Calculated properties

- tetragonal Hf2MoCu in P4/mmm: r2SCAN+SOC density of states N(E) averaged over approximately E_F ± 0.2 eV 0.846 states/eV per atom, mean Fermi velocity ⟨v_F⟩ 3.968 10⁵ m/s
- rhombohedral CaMn3O6 in R3: PET-OMat-S (machine-learned potential) G_VRH 60.80 GPa, E_Hill 158.7 GPa, elastic tensor component C11 242.3 GPa, elastic tensor component C12 112.5 GPa, elastic tensor component C13 83.79 GPa, elastic tensor component C33 192.0 GPa
- orthorhombic Mo2RhCu in Pmmm: vdW-DF-C09 density of states N(E) averaged over approximately E_F ± 0.2 eV 0.687 states/eV per atom, mean Fermi velocity ⟨v_F⟩ 4.427 10⁵ m/s
- orthorhombic Na2H4O2BrI in Pmm2: rMGGAC (remark: doubtful) m_h* (harmonic average over directions) 1.146 mₑ
- orthorhombic Ni6BiSb in Cmmm: HSE (remark: doubtful: it relaxed to a cell whose proportions differ from the given one's by over 8%) volume 13 Å^3/atom
- rhombohedral tricalcium silicate, under biaxial strain of -1.2% in the (10-10) plane: r²SCAN volume 13 Å^3/atom; vs measured: unstrained Ca3SiO5 (R3m): volume 13.10 Å³/atom (diffraction)
- orthorhombic La2PtCuZn4 in Amm2: GGA-PBEsol volume 19 Å^3/atom
- cubic CsRbKSb in F-43m: GGA-PBEsol E_f -0.4 eV per atom
- monoclinic ordered In0.5Al0.5S in C2/c: GGA-PBEsol compression modulus 24 GPa
- rhombohedral Ba3P2Se8 in R-3m: GGA-PBEsol compression modulus 38 GPa
- rhombohedral Hf5Si in R32: rMS-RPBEl volume 20 Å^3/atom
- tetragonal germanium disulfide in P41212: HSE (remark: without LO-TO splitting) ω_max(Γ) 444 cm⁻¹